DFT results

We ran r²SCAN+D3(BJ)-ATM on ScYO4 [Cm] (remark: doubtful) and found that its me* is 1.70 mₑ. We ran r²SCAN on Mo2NiAl3 [R-3m] and found that its mean density of states in a window of roughly ±0.2 eV centred on EF is 0.467 states/eV per atom. We ran r²SCAN on TiAgCu [I4mm] and found that its mean density of states in a window of roughly ±0.2 eV centred on EF is 0.392 states/eV per atom, its mean Fermi velocity ⟨vF⟩ is 3.964 10⁵ m/s, its spin polarization near the Fermi level is 36.92 %, its maximum spin magnetic moment on a single atom is 0.517 μ_B, its Drude plasma energy ħω_p averaged over directions is 3.457 eV and its intraband plasma energy for polarisation parallel to the basal plane is 3.781 eV. When Al3Pd5 [Cmmm] is calculated with PBEsol, the resistivity ρ at 300 K is 12 μΩ-cm. We ran PBEsol on CrAu5 [P4/mmm] (remark: not the ground state) and found that its volume is 17 Å³ per atom. When VTaGe [Fmmm] is calculated with PBEsol, the mean density of states in a window of roughly ±0.2 eV centred on EF is 0.927 states/eV per atom, the Hill shear modulus is 84.16 GPa, the E_VRH is 220.2 GPa, the Drude plasma energy ħω_p averaged over directions is 3.476 eV, the ⟨ρλ⟩ (orientational average) is 12.33 10⁻¹⁶ Ω m² and the Voigt-Reuss-Hill Poisson ratio ν_VRH is 0.308. We ran PBEsol+DMFT on In2TiZrSc2 [P-3m1] and found that its maximum PM-phase persistent d-shell moment is 1.494 μ_B and its max. instantaneous d moment is 2.064 μ_B. We ran SevenNet-0 (machine-learned potential) on θ-alumina (ε_[010] = -1%, uniaxial) and found that its E_strained − E_unstrained is 0.930 meV atom⁻¹ and its uniaxial tensile stress (negative in compression) is -3.103 GPa. We ran LDA on B3PAsSb [Cm] (ε_[100] = +1.6%, uniaxial) and found that its calculated bandgap is 0.6 eV. When Al2TeSeAt2 [P-1] is calculated with LDA, the calculated bandgap is 1.1 eV. When Pd6Mg4SbAs [C2/m] is calculated with r²SCAN, the volume is 16 Å³ per atom. When VTi2Si2 [P4/mbm] (ε_[110] = +1%, uniaxial) is calculated with HISS, the mean density of states in a window of roughly ±0.2 eV centred on EF is 0.321 states/eV per atom, the E_strained − E_unstrained is 1.259 meV atom⁻¹ and the uniaxial tensile stress (negative in compression) is 2.818 GPa. We ran PBEsol on MgAg2GeTe4 [I-4] (remark: doubtful: the gap is so narrow that the bands may be inverted) and found that its me* is 0.04 mₑ. We ran PBEsol on MoSbF6 [R-3] and found that its lowest optical phonon frequency at Γ (imaginary shown as negative) is 80.95 cm^-1. We ran r²SCAN+D3(BJ) on Ba4RhAsCl2 [P2/m] and found that its highest phonon frequency at q = 0 for the cell used in the calculation is 159.5 cm^-1. We ran optB88-vdW on GaLuK2O4 [P2/m] and found that its me* is 0.32 mₑ. We ran vdW-DF-cx on LiIn2AsS2 [I-4m2] and found that its E_f is -0.7 eV per atom. We ran HSE06 on Sr6ZrO8 [Fm-3m] (remark: doubtful) and found that its directionally averaged hole effective mass (harmonic mean) is 1.297 mₑ. We ran LDA on Na2Rb2SeTe [P4mm] and found that its calculated bandgap is 1.8 eV. We ran PBEsol on CdZnS2 [R3m] (+3% shear strain between [0001] and [11-20]) and found that its lowest optical phonon frequency at Γ (imaginary shown as negative) is 33.86 cm^-1. We ran SevenNet-0 (machine-learned potential) on Sn2PbSrO6 [R3] (under uniaxial strain of +1.6% in the [0001] direction, other dimensions fixed) and found that its E_strained − E_unstrained is 1.066 meV atom⁻¹ and its uniaxial tensile stress (negative in compression) is 1.317 GPa. We ran PET-OMAD-S (machine-learned potential) on CdIn4As4S [R3m] and found that its direction-averaged lattice contribution to the thermal conductivity at 300 K is 12.39 W/m·K, its phonon thermal conductivity κph in the plane normal to c at 300 K is 13.17 W/m·K and its average lattice thermal conductivity of the isotopically pure crystal at 300 K is 12.49 W/m·K. We ran HSE03+SOC on ZnCuAgSiS4 [I-4] and found that its lowest optical phonon frequency at Γ (imaginary shown as negative) is 63.89 cm^-1. When Mo2MnVPt4 [Cmmm] is calculated with LDA (remark: doubtful: it includes the strain energy of another functional's geometry), the E_f is -0.3 eV per atom. We ran optB88-vdW on Al5Rh4Ru [P4/mmm] (remark: doubtful: it includes the strain energy of another functional's geometry) and found that its E_f is -1.0 eV per atom. When Bi2CaAg4 [R-3m] is calculated with HSE06, the calculated bandgap is 0.0 eV. Measurements on NiSi (Pnma) find a volume of 12.15 Å³/atom (diffraction). We ran PBEsol on NiSi [C2/m] and found that its volume is 12 Å³ per atom. When Cu2CaSiP [I4mm] is calculated with HISS (remark: without LO-TO splitting), the highest Γ-point phonon frequency is 468 cm^-1. When WV [Fd-3m] ((2+2) SL) is calculated with PET-OMAD-S (machine-learned potential), the volume is 14 Å³ per atom. When Al4Pt2Co [R-3m] (under biaxial strain of +1.2% in the (0001) plane) is calculated with r²SCAN, the cell length a is 4.219 angstrom, the unit-cell parameter c is 20.14 angstrom, the ρ is 8.935 g/cm^3, the average nearest-neighbor distance is 2.536 angstrom, the shortest bond length from Co to its first coordination sphere is 2.554 angstrom and the d_max from Co to its first coordination shell is 2.931 angstrom. We ran HSE06 on silver hexafluoroantimonate [R-3] (under an applied pressure of 3 GPa) and found that its calculated minimum direct band gap is 3.964 eV. When PdCeSb [P63/mmc] is calculated with PET-OMat-S (machine-learned potential), the volume is 25 Å³ per atom.